Simulation summary

compound	method	lattice constant a [Å]	density [g/cm³]	mean distance to the nearest neighbour [Å]	shortest distance from F to its first shell of neighbours [Å]	longest distance from F to its first shell of neighbours [Å]	experimental value
frankdicksonite (barium difluoride)	DFT-PBE	6.283	4.696	2.721	2.721	2.721	a = 6.2 Å, density 4.83 g/cm³ (fluorite)